Relaxed structures from a DFT study of Mo on C's site in Si2CN4 (Aea2)

They can include metastable forms and reference structures, such as a clean host or a free molecule. Learned potentials proposed many of the starting structures, and made any amorphous part.

A periodic cell (C11MoN48Si24, charge +2), relaxed in r2SCAN with forces of up to 0.33 eV/Å left:
84
Lattice="10.9346 0 0 5.4673 -6.963 -7.2743 5.4673 6.963 -7.2743" pbc="T T T"
C 16.363 0.03 -14.298
N 19.767 -0.929 -12.543
C 19.29 0.156 -12.098
N 13.798 -1.155 -11.868
C 13.714 0.047 -11.805
N 18.88 1.22 -11.79
N 13.635 1.251 -11.676
Si 7.689 -4.1 -9.735
Si 13.086 -4.092 -9.699
Si 15.867 -2.879 -9.683
Si 10.379 -2.759 -9.679
Si 16.983 2.719 -9.734
Si 11.446 2.878 -9.681
Si 8.696 4.186 -9.673
N 16.76 1.068 -9.558
Si 14.265 4.156 -9.639
N 10.651 -1.111 -9.459
C 16.467 -0.097 -9.477
C 10.92 0.067 -9.425
N 16.197 -1.265 -9.348
N 11.175 1.243 -9.346
N 17.09 -3.869 -8.952
N 11.606 -3.718 -8.923
N 14.366 -3.285 -8.917
N 8.878 -3.167 -8.923
N 7.517 3.153 -8.934
N 12.942 3.347 -8.933
N 15.709 3.556 -8.945
N 10.222 3.84 -8.944
Si 5.936 -4.22 -7.273
Si 14.197 -2.817 -7.266
Si 7.75 2.699 -7.275
Si 13.111 2.823 -7.3
Si 15.97 3.804 -7.286
Si 10.374 4.178 -7.265
Si 11.426 -4.106 -7.248
Si 8.658 -2.878 -7.241
N 13.512 1.199 -7.154
N 16.049 -5.817 -7.137
N 13.8 -1.194 -7.053
C 13.656 0.001 -7.125
N 8.293 1.111 -7.105
N 5.665 5.462 -7.149
Mo 15.274 6.551 -7.12
N 11.105 -5.745 -7.029
C 8.222 -0.093 -7.035
N 10.728 5.801 -6.958
N 8.159 -1.295 -6.911
N 14.407 3.727 -6.557
N 7.479 -3.952 -6.513
N 12.966 -3.779 -6.511
N 10.198 -3.157 -6.491
N 15.711 -3.18 -6.514
N 6.192 2.862 -6.492
N 11.629 3.232 -6.53
N 8.869 3.773 -6.514
Si 11.493 2.915 -4.853
Si 14.282 4.208 -4.917
Si 7.669 -4.141 -4.793
Si 13.089 -4.032 -4.832
Si 4.934 -2.806 -4.841
Si 10.37 -2.716 -4.835
Si 6.001 2.749 -4.78
Si 8.716 4.179 -4.85
N 5.32 -1.187 -4.581
N 10.774 -1.094 -4.6
C 11.04 0.085 -4.606
C 5.453 0.003 -4.474
N 11.318 1.259 -4.545
N 5.592 1.193 -4.292
N 6.128 -3.799 -4.092
N 11.583 -3.727 -4.095
N 3.41 -3.153 -4.085
N 8.832 -3.015 -4.066
N 7.51 3.198 -4.086
N 12.973 3.469 -4.095
N 4.807 3.844 -4.107
N 10.224 3.794 -4.094
N 2.664 1.237 -2.426
C 2.736 0.038 -2.308
N 7.892 1.129 -2.287
N 2.812 -1.159 -2.159
C 8.337 0.058 -2.061
N 8.864 -1.04 -1.686

A periodic cell (C11MoN48Si24, atomic moments summing to 1.5 μB), relaxed in r2SCAN with forces of up to 0.20 eV/Å left:
84
Lattice="10.9346 0 0 5.4673 -6.963 -7.2743 5.4673 6.963 -7.2743" pbc="T T T"
C 16.434 -0.013 -14.326
Mo 10.131 0.087 -13.419
N 19.306 -1.252 -11.977
C 19.084 -0.064 -11.888
C 13.681 0.043 -11.908
N 13.5 1.235 -11.917
N 19.073 1.15 -11.861
N 13.868 -1.146 -11.831
Si 7.671 -4.137 -9.676
Si 13.162 -4.148 -9.714
Si 10.43 -2.832 -9.72
Si 15.869 -2.817 -9.717
Si 11.451 2.837 -9.736
Si 16.944 2.801 -9.698
Si 14.208 4.133 -9.7
Si 8.72 4.159 -9.703
N 10.811 -1.197 -9.522
N 16.198 -1.187 -9.47
C 10.94 0.003 -9.545
C 16.41 -0.004 -9.466
N 11.06 1.203 -9.522
N 16.633 1.176 -9.407
N 11.647 -3.793 -8.955
N 8.915 -3.164 -8.963
N 7.516 3.182 -8.956
N 12.963 3.173 -8.972
N 15.705 3.727 -8.953
N 10.237 3.79 -8.96
N 17.11 -3.715 -8.945
N 14.372 -3.19 -8.949
Si 11.5 -4.164 -7.281
Si 5.992 -3.967 -7.25
Si 8.796 -2.786 -7.286
Si 14.186 -2.795 -7.284
Si 7.698 2.818 -7.283
Si 13.087 2.77 -7.306
Si 15.879 4.03 -7.262
Si 10.397 4.146 -7.284
N 13.532 -1.263 -7.064
C 13.483 -0.06 -7.104
C 8.351 0.042 -7.066
N 13.394 1.136 -7.086
N 11.106 -5.78 -7.005
N 8.5 -1.151 -7.028
N 8.23 1.239 -7.045
N 10.84 5.753 -7.028
N 5.328 5.597 -6.871
N 5.445 -5.477 -6.833
N 13.038 -3.865 -6.533
N 7.536 -3.673 -6.536
N 10.296 -3.186 -6.528
N 15.74 -2.89 -6.545
N 6.161 3.021 -6.542
N 11.592 3.153 -6.531
N 14.348 3.632 -6.532
N 8.869 3.849 -6.537
Si 13.149 -4.158 -4.852
Si 7.665 -4.097 -4.879
Si 6.035 2.794 -4.85
Si 11.446 2.794 -4.852
Si 14.205 4.022 -4.88
Si 8.737 4.191 -4.858
Si 10.426 -2.838 -4.847
Si 4.92 -2.74 -4.837
N 10.856 -1.23 -4.556
C 10.957 -0.028 -4.598
N 11.06 1.173 -4.58
C 5.469 0.016 -4.458
N 5.715 1.191 -4.47
N 5.222 -1.158 -4.357
N 11.63 -3.848 -4.113
N 6.151 -3.731 -4.128
N 3.416 -3.193 -4.105
N 8.9 -3.165 -4.108
N 12.968 3.145 -4.092
N 7.527 3.219 -4.106
N 4.783 3.744 -4.116
N 10.248 3.789 -4.116
N 2.856 -1.188 -2.172
C 2.709 0.008 -2.17
C 8.227 -0.009 -2.209
N 8.07 1.186 -2.213
N 8.378 -1.204 -2.143
N 2.572 1.205 -2.119

A periodic cell (C11MoN48Si24, charge -2), relaxed in r2SCAN with forces of up to 0.20 eV/Å left:
84
Lattice="10.9346 0 0 5.4673 -6.963 -7.2743 5.4673 6.963 -7.2743" pbc="T T T"
Mo 12.259 -0.078 -14.339
C 16.414 -0.024 -14.313
C 13.341 0.007 -12.414
N 19.315 -1.182 -11.873
N 13.774 -1.118 -11.909
C 19.159 0.014 -11.887
N 13.558 1.196 -11.901
N 18.998 1.21 -11.837
Si 7.658 -4.198 -9.682
Si 13.136 -4.153 -9.714
Si 10.402 -2.843 -9.714
Si 15.834 -2.797 -9.723
Si 11.431 2.81 -9.716
Si 16.932 2.809 -9.71
Si 14.181 4.118 -9.704
Si 8.694 4.268 -9.654
N 10.821 -1.221 -9.478
C 10.952 -0.022 -9.492
C 16.383 0.003 -9.472
N 16.138 -1.171 -9.412
N 11.073 1.177 -9.432
N 16.656 1.174 -9.446
N 17.077 -3.701 -8.967
N 8.886 -3.162 -8.97
N 7.485 3.202 -8.953
N 12.94 3.184 -8.95
N 10.22 3.765 -8.953
N 11.618 -3.812 -8.949
N 14.336 -3.189 -8.945
N 15.669 3.693 -8.949
Si 11.466 -4.167 -7.271
Si 5.978 -4.056 -7.285
Si 8.747 -2.809 -7.296
Si 14.173 -2.807 -7.277
Si 7.666 2.8 -7.292
Si 13.107 2.831 -7.276
Si 15.905 4.023 -7.269
Si 10.365 4.129 -7.286
N 13.702 -1.194 -7.052
C 8.336 0.025 -7.095
C 13.611 0.007 -7.065
N 8.21 1.22 -7.087
N 11.115 -5.793 -7
N 5.66 -5.678 -7.019
N 8.5 -1.163 -7.044
N 13.511 1.208 -7.019
N 5.722 5.495 -7.022
N 10.796 5.745 -7.013
N 12.977 -3.796 -6.518
N 7.487 -3.659 -6.531
N 10.246 -3.206 -6.526
N 15.689 -3.081 -6.522
N 6.112 2.926 -6.532
N 11.59 3.167 -6.524
N 8.846 3.805 -6.542
N 14.345 3.788 -6.535
Si 7.655 -4.187 -4.878
Si 10.374 -2.825 -4.85
Si 14.19 4.135 -4.851
Si 8.668 4.26 -4.869
Si 13.137 -4.124 -4.83
Si 4.908 -2.805 -4.83
Si 6.005 2.764 -4.827
Si 11.432 2.841 -4.837
N 5.343 -1.203 -4.552
N 10.772 -1.192 -4.617
C 10.913 0.008 -4.618
N 11.044 1.206 -4.576
C 5.497 -0.013 -4.496
N 5.683 1.172 -4.381
N 6.123 -3.796 -4.112
N 11.603 -3.786 -4.108
N 8.853 -3.153 -4.111
N 3.383 -3.122 -4.08
N 7.508 3.192 -4.103
N 12.955 3.191 -4.1
N 4.774 3.76 -4.119
N 10.206 3.823 -4.123
C 8.224 -0.013 -2.183
N 2.61 1.19 -2.18
N 8.055 1.181 -2.191
N 8.391 -1.206 -2.121
N 2.981 -1.11 -2.05
C 2.404 0.001 -1.681

A periodic cell (C11MoN48Si24, charge -4), relaxed in r2SCAN with forces of up to 0.24 eV/Å left:
84
Lattice="10.9346 0 0 5.4673 -6.963 -7.2743 5.4673 6.963 -7.2743" pbc="T T T"
C 16.38 0.005 -14.421
Mo 10.521 -0.013 -12.704
C 19.549 -0.011 -12.035
N 14.015 -1.032 -11.853
C 13.762 0.153 -11.888
N 13.654 1.357 -11.869
N 19.215 -1.304 -11.825
N 18.662 0.973 -11.807
C 10.855 -0.024 -10.524
N 11.067 1.133 -9.861
Si 10.417 -2.736 -9.827
N 10.807 -1.159 -9.803
Si 11.425 2.706 -9.809
Si 7.665 -4.18 -9.667
Si 13.142 -4.063 -9.708
Si 15.906 -2.817 -9.658
Si 16.896 2.821 -9.681
Si 8.716 4.058 -9.729
Si 14.191 4.176 -9.653
N 16.325 -1.198 -9.382
C 16.395 0.007 -9.427
N 16.429 1.213 -9.367
N 11.635 -3.727 -8.966
N 8.917 -3.207 -8.967
N 12.946 3.172 -8.978
N 10.22 3.712 -8.963
N 17.076 -3.834 -8.886
N 14.369 -3.133 -8.938
N 7.487 3.146 -8.938
N 15.713 3.826 -8.903
Si 11.489 -4.138 -7.31
Si 8.805 -2.783 -7.319
Si 14.155 -2.814 -7.251
Si 7.692 2.808 -7.266
Si 13.068 2.787 -7.307
Si 10.381 4.139 -7.314
N 10.997 -5.757 -7.156
Si 15.879 4.081 -7.159
Si 5.971 -4.094 -7.142
N 8.522 -1.135 -7.062
C 13.423 -0.065 -7.079
C 8.427 0.063 -7.098
N 13.299 1.129 -7.056
N 10.8 5.767 -7.127
N 13.522 -1.265 -7.022
N 8.349 1.265 -7.047
N 15.72 -2.911 -6.559
N 6.143 2.908 -6.553
N 13.008 -3.89 -6.531
N 7.546 -3.627 -6.532
N 10.291 -3.176 -6.515
N 11.572 3.186 -6.516
N 14.322 3.619 -6.53
N 8.852 3.881 -6.525
N 5.426 5.509 -6.515
N 5.543 -5.483 -6.371
Si 7.678 -3.997 -4.865
Si 14.176 4.111 -4.855
Si 13.129 -4.385 -4.834
Si 10.453 -2.814 -4.836
Si 4.866 -2.75 -4.847
Si 6.047 2.73 -4.848
Si 11.437 2.841 -4.833
Si 8.74 4.272 -4.845
N 10.904 -1.186 -4.616
C 10.919 0.02 -4.638
N 10.927 1.227 -4.604
N 4.921 -1.074 -4.484
C 5.496 -0.013 -4.519
N 6.074 1.05 -4.495
N 11.622 -3.802 -4.08
N 6.215 -3.513 -4.11
N 3.405 -3.295 -4.117
N 8.92 -3.061 -4.08
N 12.949 3.073 -4.079
N 7.519 3.304 -4.105
N 4.717 3.482 -4.118
N 10.242 3.833 -4.077
N 2.856 -1.26 -2.216
C 2.701 -0.063 -2.184
C 8.22 0.059 -2.186
N 8.103 1.261 -2.22
N 8.328 -1.144 -2.118
N 2.551 1.134 -2.106

A periodic cell (C11MoN48Si24, charge -3, atomic moments summing to 0.7 μB), relaxed in r2SCAN with forces of up to 0.16 eV/Å left:
84
Lattice="10.9346 0 0 5.4673 -6.963 -7.2743 5.4673 6.963 -7.2743" pbc="T T T"
Mo 12.185 -0.041 -14.3
C 16.416 -0.031 -14.321
C 13.379 0.011 -12.479
N 19.313 -1.191 -11.878
N 13.791 -1.1 -11.887
C 19.158 0.007 -11.893
N 13.576 1.196 -11.906
N 18.995 1.202 -11.839
Si 7.661 -4.22 -9.668
Si 13.14 -4.154 -9.719
Si 10.404 -2.848 -9.718
Si 15.835 -2.795 -9.725
Si 11.431 2.812 -9.725
Si 16.936 2.811 -9.712
Si 14.186 4.111 -9.705
Si 8.69 4.299 -9.647
N 10.828 -1.224 -9.491
C 10.963 -0.025 -9.507
C 16.378 0.005 -9.481
N 16.673 1.17 -9.464
N 16.112 -1.163 -9.409
N 11.085 1.173 -9.444
N 17.086 -3.673 -8.967
N 8.89 -3.155 -8.974
N 7.486 3.204 -8.957
N 12.935 3.19 -8.951
N 10.218 3.756 -8.958
N 11.624 -3.811 -8.95
N 14.339 -3.196 -8.945
N 15.663 3.67 -8.947
Si 11.472 -4.175 -7.272
Si 5.967 -4.041 -7.283
Si 8.751 -2.812 -7.299
Si 14.172 -2.806 -7.28
Si 7.664 2.804 -7.295
Si 13.098 2.832 -7.278
Si 15.913 4.012 -7.263
Si 10.356 4.129 -7.292
N 13.651 -1.203 -7.076
C 8.361 0.029 -7.112
C 13.576 -0.001 -7.086
N 8.235 1.224 -7.119
N 11.136 -5.802 -7.007
N 5.56 -5.62 -7.002
N 8.531 -1.159 -7.048
N 13.486 1.2 -7.037
N 5.699 5.465 -7.017
N 10.82 5.736 -7.023
N 12.984 -3.802 -6.517
N 7.481 -3.633 -6.533
N 10.252 -3.213 -6.528
N 15.693 -3.019 -6.526
N 6.106 2.874 -6.533
N 11.584 3.166 -6.522
N 8.847 3.797 -6.538
N 14.344 3.758 -6.53
Si 7.661 -4.203 -4.891
Si 10.371 -2.832 -4.852
Si 14.191 4.122 -4.852
Si 8.667 4.287 -4.87
Si 13.145 -4.125 -4.828
Si 4.91 -2.796 -4.829
Si 6.012 2.758 -4.827
Si 11.433 2.842 -4.833
N 10.776 -1.196 -4.626
C 10.916 0.003 -4.624
N 11.044 1.202 -4.584
N 5.35 -1.197 -4.523
C 5.497 -0.008 -4.457
N 5.682 1.177 -4.332
N 6.126 -3.79 -4.118
N 11.607 -3.786 -4.113
N 3.387 -3.12 -4.078
N 8.851 -3.15 -4.113
N 7.514 3.193 -4.107
N 12.958 3.181 -4.097
N 4.779 3.756 -4.122
N 10.206 3.82 -4.123
C 8.232 -0.016 -2.186
N 8.059 1.178 -2.2
N 8.398 -1.209 -2.127
N 2.593 1.184 -2.134
N 2.983 -1.097 -2.04
C 2.434 0.004 -1.559

A periodic cell (C11MoN48Si24, charge -1, atomic moments summing to 0.7 μB), relaxed in r2SCAN with forces of up to 0.15 eV/Å left:
84
Lattice="10.9346 0 0 5.4673 -6.963 -7.2743 5.4673 6.963 -7.2743" pbc="T T T"
C 16.358 0.023 -14.332
Mo 10.461 -0.103 -13.167
C 19.504 0.164 -12.323
N 19.826 -1.088 -11.967
C 13.708 0.07 -11.85
N 18.631 0.989 -11.863
N 13.856 -1.129 -11.797
N 13.568 1.268 -11.83
Si 13.15 -4.161 -9.7
Si 7.679 -4.123 -9.693
Si 10.423 -2.853 -9.707
Si 15.883 -2.856 -9.672
Si 11.417 2.829 -9.725
Si 16.903 2.767 -9.709
Si 8.677 4.117 -9.732
Si 14.165 4.117 -9.691
N 11.007 1.183 -9.599
N 10.848 -1.224 -9.458
C 10.925 -0.022 -9.546
N 16.308 -1.25 -9.403
C 16.453 -0.053 -9.439
N 16.592 1.14 -9.388
N 15.64 3.649 -8.96
N 11.635 -3.812 -8.944
N 17.09 -3.841 -8.914
N 8.907 -3.162 -8.937
N 14.357 -3.194 -8.941
N 7.464 3.189 -8.943
N 12.922 3.154 -8.95
N 10.193 3.775 -8.95
Si 11.459 -4.143 -7.266
Si 14.166 -2.831 -7.268
Si 8.779 -2.747 -7.275
Si 13.072 2.788 -7.27
Si 7.658 2.864 -7.269
Si 15.812 4.049 -7.295
Si 10.369 4.17 -7.281
Si 6.015 -4.07 -7.198
N 16.138 5.673 -7.173
N 8.43 -1.112 -7.057
C 13.512 -0.05 -7.068
C 8.297 0.084 -7.058
N 10.815 5.782 -7.052
N 10.95 -5.737 -7.018
N 13.624 -1.249 -7.035
N 13.371 1.145 -7.047
N 8.185 1.282 -6.998
N 5.686 -5.568 -6.546
N 12.992 -3.865 -6.537
N 7.547 -3.65 -6.513
N 10.288 -3.109 -6.518
N 15.714 -3.014 -6.549
N 6.127 3.103 -6.526
N 11.565 3.181 -6.519
N 14.317 3.67 -6.501
N 8.843 3.886 -6.521
Si 13.086 -4.306 -4.861
Si 7.664 -4.078 -4.86
Si 4.865 -2.814 -4.845
Si 10.412 -2.787 -4.826
Si 6.026 2.764 -4.847
Si 11.473 2.866 -4.829
Si 8.723 4.2 -4.83
Si 14.254 4.193 -4.849
C 5.44 -0.033 -4.55
C 10.982 0.033 -4.567
N 5.821 1.11 -4.573
N 5.06 -1.174 -4.463
N 10.768 -1.154 -4.544
N 11.206 1.219 -4.534
N 11.596 -3.8 -4.099
N 6.153 -3.702 -4.102
N 3.392 -3.324 -4.103
N 8.875 -3.118 -4.103
N 7.519 3.208 -4.096
N 12.96 3.32 -4.072
N 4.782 3.655 -4.075
N 10.227 3.789 -4.084
N 2.831 -1.202 -2.274
C 2.737 0.002 -2.293
N 2.663 1.209 -2.283
C 8.201 -0.026 -2.183
N 8.077 1.175 -2.204
N 8.313 -1.224 -2.115

A periodic cell (C11MoN48Si24, charge +1, atomic moments summing to 0.8 μB), relaxed in r2SCAN with forces of up to 0.26 eV/Å left:
84
Lattice="10.9346 0 0 5.4673 -6.963 -7.2743 5.4673 6.963 -7.2743" pbc="T T T"
C 16.349 0.04 -14.306
N 19.62 -1.013 -12.523
C 19.202 0.084 -12.103
N 13.794 -1.157 -11.85
C 13.693 0.045 -11.819
N 18.865 1.187 -11.808
N 13.602 1.25 -11.716
Si 7.689 -4.092 -9.725
Si 13.104 -4.138 -9.695
Si 15.86 -2.862 -9.683
Si 10.395 -2.767 -9.696
Si 16.976 2.73 -9.733
Si 11.44 2.877 -9.693
Si 8.694 4.18 -9.68
N 16.766 1.075 -9.574
Si 14.246 4.155 -9.633
N 10.67 -1.119 -9.472
C 16.446 -0.08 -9.486
C 10.907 0.064 -9.455
N 11.129 1.246 -9.386
N 16.145 -1.238 -9.349
N 17.108 -3.8 -8.953
N 15.692 3.542 -8.951
N 11.618 -3.729 -8.933
N 14.369 -3.293 -8.921
N 8.899 -3.165 -8.934
N 7.514 3.157 -8.934
N 12.938 3.299 -8.938
N 10.221 3.843 -8.943
Si 5.964 -4.143 -7.267
Si 11.436 -4.102 -7.257
Si 8.691 -2.849 -7.255
Si 14.193 -2.829 -7.27
Si 7.747 2.718 -7.273
Si 13.103 2.803 -7.298
Si 15.965 3.793 -7.286
Si 10.374 4.183 -7.265
N 16.255 -5.724 -7.092
N 13.72 -1.227 -7.074
C 8.28 -0.054 -7.06
C 13.582 -0.031 -7.129
N 8.349 1.149 -7.118
N 13.426 1.163 -7.143
N 5.674 5.396 -7.145
Mo 15.422 6.66 -7.093
N 11.068 -5.732 -7.033
N 10.718 5.811 -6.969
N 8.223 -1.255 -6.946
N 7.503 -3.866 -6.498
N 12.984 -3.823 -6.52
N 10.223 -3.134 -6.496
N 15.72 -3.097 -6.516
N 6.19 2.82 -6.501
N 11.625 3.239 -6.524
N 14.41 3.652 -6.544
N 8.866 3.796 -6.512
Si 14.267 4.189 -4.926
Si 7.671 -4.12 -4.796
Si 13.1 -4.084 -4.838
Si 4.922 -2.792 -4.835
Si 10.386 -2.724 -4.829
Si 6.003 2.745 -4.792
Si 11.487 2.913 -4.846
Si 8.706 4.177 -4.844
N 10.761 -1.098 -4.58
C 11.015 0.084 -4.596
N 5.289 -1.18 -4.508
N 11.281 1.26 -4.548
C 5.436 0.01 -4.436
N 5.584 1.199 -4.277
N 6.129 -3.779 -4.099
N 11.595 -3.736 -4.099
N 3.402 -3.171 -4.088
N 8.85 -3.028 -4.066
N 7.514 3.176 -4.084
N 12.975 3.423 -4.093
N 4.81 3.836 -4.118
N 10.224 3.809 -4.095
N 2.64 1.236 -2.38
C 2.722 0.036 -2.288
N 7.899 1.107 -2.252
N 2.814 -1.164 -2.171
C 8.291 0.001 -2.049
N 8.765 -1.106 -1.702

A periodic cell (C11MoN48Si24, charge +2), relaxed in r2SCAN with forces of up to 0.14 eV/Å left:
84
Lattice="10.9346 0 0 5.4673 -6.963 -7.2743 5.4673 6.963 -7.2743" pbc="T T T"
C 16.251 0.134 -14.294
N 13.433 -1.023 -12.362
N 19.423 -1.083 -12.028
C 19.19 0.1 -11.964
C 13.537 0.161 -11.945
N 18.977 1.285 -11.858
N 13.588 1.313 -11.661
N 15.6 -2.985 -11.394
Si 7.643 -4.103 -9.786
Si 13.117 -4.116 -9.677
Si 10.365 -2.805 -9.713
Si 15.863 -2.832 -9.67
Si 16.886 2.753 -9.742
Si 11.376 2.857 -9.654
Si 8.619 4.158 -9.663
N 16.584 1.104 -9.586
Si 14.165 4.191 -9.613
N 10.647 -1.149 -9.501
C 16.486 -0.088 -9.461
C 10.803 0.048 -9.457
N 10.951 1.246 -9.37
N 16.404 -1.283 -9.292
N 17.063 -3.937 -8.965
N 10.164 3.911 -8.953
N 11.604 -3.724 -8.936
N 8.867 -3.256 -8.934
N 14.342 -3.142 -8.948
N 7.449 3.122 -8.936
N 12.901 3.213 -8.931
N 15.648 3.625 -8.926
Si 6.096 -4.288 -7.264
Si 11.457 -4.036 -7.253
Si 8.717 -2.81 -7.269
Si 14.239 -2.813 -7.267
Si 7.641 2.697 -7.265
Si 13.018 2.807 -7.262
Si 15.845 3.817 -7.251
Si 10.278 4.284 -7.282
N 6.561 -6.035 -7.171
N 8.289 -1.191 -7.118
C 8.313 0.006 -7.072
Mo 7.164 6.241 -7.108
N 11.151 -5.691 -6.964
N 14.056 -1.142 -6.987
C 13.656 0.001 -7.01
N 13.258 1.148 -6.985
N 8.361 1.215 -6.976
N 5.719 5.349 -7.04
N 10.324 5.965 -7.019
N 8.698 3.92 -6.576
N 12.956 -3.671 -6.509
N 15.702 -3.427 -6.509
N 10.227 -3.092 -6.497
N 6.08 2.794 -6.5
N 11.519 3.348 -6.537
N 14.308 3.704 -6.521
N 7.514 -3.726 -6.438
Si 4.915 -2.855 -4.866
Si 11.358 2.984 -4.866
Si 8.594 4.233 -4.87
Si 14.178 4.214 -4.884
Si 13.098 -4.061 -4.846
Si 7.663 -3.986 -4.755
Si 10.386 -2.678 -4.823
N 5.375 -1.233 -4.794
Si 5.944 2.699 -4.778
N 10.797 -1.048 -4.603
C 5.521 -0.06 -4.564
C 10.881 0.158 -4.622
N 10.978 1.362 -4.576
N 5.675 1.108 -4.279
N 6.111 -3.788 -4.055
N 11.582 -3.701 -4.097
N 3.363 -3.048 -4.077
N 7.445 3.251 -4.079
N 12.871 3.372 -4.117
N 4.724 3.743 -4.11
N 8.861 -3.007 -4.044
N 2.641 1.165 -2.628
C 2.622 0.032 -2.287
N 8.043 1.224 -2.161
C 8.245 0.037 -2.085
N 8.46 -1.146 -1.944
N 2.543 -1.143 -1.811

A periodic cell (C11MoN48Si24, charge +2), relaxed in r2SCAN with forces of up to 0.20 eV/Å left:
84
Lattice="10.9346 0 0 5.4673 -6.963 -7.2743 5.4673 6.963 -7.2743" pbc="T T T"
C 16.321 0.089 -14.239
N 19.357 -1.115 -12.028
C 19.206 0.078 -11.944
N 13.75 -1.176 -11.792
C 13.635 0.025 -11.765
N 19.066 1.273 -11.822
N 13.518 1.228 -11.67
Si 13.082 -4.106 -9.661
Si 7.719 -4.011 -9.735
Si 15.856 -2.847 -9.699
Si 10.411 -2.679 -9.683
Si 16.967 2.723 -9.697
Si 11.393 2.984 -9.648
Si 8.604 4.231 -9.641
Si 14.264 4.2 -9.631
N 10.733 -1.029 -9.466
N 16.107 -1.222 -9.384
C 16.382 -0.055 -9.422
C 10.884 0.17 -9.409
N 16.647 1.119 -9.391
N 11.028 1.368 -9.294
N 17.147 -3.732 -8.961
N 11.612 -3.665 -8.908
N 14.384 -3.299 -8.915
N 8.906 -3.099 -8.915
N 7.507 3.139 -8.899
N 12.924 3.412 -8.907
N 15.757 3.696 -8.913
N 10.173 4.031 -8.932
N 16.637 -5.98 -7.754
Si 6.004 -4.235 -7.324
Si 14.205 -2.852 -7.261
Si 13.071 2.821 -7.28
Si 11.422 -4.057 -7.236
Si 8.673 -2.834 -7.22
N 13.399 1.163 -7.2
Si 7.722 2.713 -7.23
Si 15.901 3.82 -7.192
Si 10.341 4.252 -7.217
N 13.949 -1.189 -7.06
C 13.672 -0.015 -7.146
N 11.026 -5.684 -7.033
C 8.214 -0.065 -6.989
N 8.29 1.139 -7.034
N 8.145 -1.267 -6.88
N 5.485 5.467 -6.868
N 10.676 5.862 -6.849
N 7.502 -3.931 -6.5
N 12.94 -3.729 -6.49
N 15.684 -3.371 -6.494
N 10.208 -3.095 -6.468
N 6.165 2.869 -6.462
N 11.575 3.235 -6.53
N 14.363 3.666 -6.497
N 8.827 3.819 -6.494
Si 4.904 -2.822 -4.851
Si 11.46 2.881 -4.853
Si 14.228 4.202 -4.866
Si 7.646 -4.136 -4.77
Si 13.124 -4.093 -4.821
Si 10.395 -2.766 -4.794
N 5.301 -1.184 -4.778
Si 8.684 4.169 -4.814
Si 5.974 2.739 -4.745
C 5.436 -0.009 -4.562
C 11.002 0.032 -4.562
N 11.18 1.221 -4.586
N 10.85 -1.166 -4.409
N 5.567 1.165 -4.288
N 11.592 -3.797 -4.073
N 6.12 -3.735 -4.057
N 3.358 -3.04 -4.056
N 7.504 3.145 -4.06
N 12.972 3.291 -4.112
N 4.792 3.831 -4.078
N 10.215 3.792 -4.095
N 8.846 -3.059 -4.047
N 2.712 1.261 -2.313
C 2.549 0.091 -2.19
N 7.876 1.131 -2.119
N 2.25 -1.121 -1.965
C 8.43 0.092 -2.037
N 9.087 -0.984 -1.892
Mo 11.089 -0.641 -1.084

A periodic cell (C11MoN48Si24, charge +1, atomic moments summing to 0.8 μB), relaxed in r2SCAN with forces of up to 0.23 eV/Å left:
84
Lattice="10.9346 0 0 5.4673 -6.963 -7.2743 5.4673 6.963 -7.2743" pbc="T T T"
C 16.449 -0.059 -14.311
N 13.474 1.205 -12.012
C 13.659 0.018 -11.934
N 13.852 -1.169 -11.813
C 19.104 -0.05 -11.822
N 19.014 1.151 -11.843
N 19.181 -1.254 -11.728
Si 13.141 -4.177 -9.692
Si 10.393 -2.892 -9.675
Si 15.827 -2.81 -9.679
Si 11.462 2.743 -9.702
Si 16.93 2.779 -9.697
Si 8.768 4.066 -9.684
Si 14.166 4.075 -9.703
Si 7.602 -4.202 -9.644
C 10.93 -0.088 -9.463
N 11.145 1.097 -9.516
N 10.716 -1.271 -9.352
C 16.487 -0.045 -9.414
N 16.732 1.131 -9.424
N 16.269 -1.23 -9.334
N 15.648 3.642 -8.951
N 11.612 -3.879 -8.943
N 17.013 -3.83 -8.902
N 8.879 -3.323 -8.921
N 14.322 -3.171 -8.926
N 12.952 3.132 -8.925
N 7.473 3.267 -8.92
N 10.236 3.666 -8.912
N 16.29 5.808 -7.512
Si 11.47 -4.204 -7.254
Si 8.772 -2.782 -7.277
Si 14.122 -2.759 -7.261
Si 10.427 4.087 -7.251
Si 15.856 4.15 -7.316
Si 5.959 -3.909 -7.164
N 8.504 -1.124 -7.17
Si 13.152 2.815 -7.242
Si 7.658 2.867 -7.248
N 13.555 -1.185 -7.057
C 8.243 0.052 -7.113
N 10.877 5.704 -7.076
N 11.082 -5.821 -6.953
C 13.6 0.021 -7.027
N 7.989 1.228 -7.017
N 13.632 1.224 -6.933
N 5.536 -5.521 -6.702
N 12.992 -3.833 -6.515
N 7.49 -3.606 -6.492
N 10.258 -3.208 -6.519
N 15.671 -2.929 -6.496
N 11.62 3.102 -6.481
N 6.153 3.266 -6.501
N 8.896 3.81 -6.502
N 14.343 3.852 -6.511
Si 7.643 -4.119 -4.86
Si 13.144 -4.197 -4.843
Si 10.406 -2.873 -4.839
Si 4.914 -2.749 -4.786
Si 5.998 2.848 -4.845
Si 11.445 2.763 -4.805
Si 14.174 4.122 -4.809
Si 8.733 4.167 -4.824
N 10.8 -1.241 -4.567
C 10.902 -0.042 -4.561
N 5.636 1.215 -4.636
C 5.456 0.029 -4.544
N 5.267 -1.153 -4.381
N 11.004 1.161 -4.446
N 6.138 -3.766 -4.087
N 11.623 -3.841 -4.096
N 3.404 -3.198 -4.081
N 8.887 -3.214 -4.098
N 12.99 3.058 -4.057
N 7.511 3.189 -4.085
N 4.764 3.774 -4.08
N 10.251 3.786 -4.077
N 3.143 -1.168 -2.2
N 8.311 -1.246 -2.209
C 8.202 -0.046 -2.229
N 8.146 1.166 -2.183
C 2.679 -0.085 -2.112
N 2.082 1.007 -1.94
Mo 11.169 0.441 -0.843
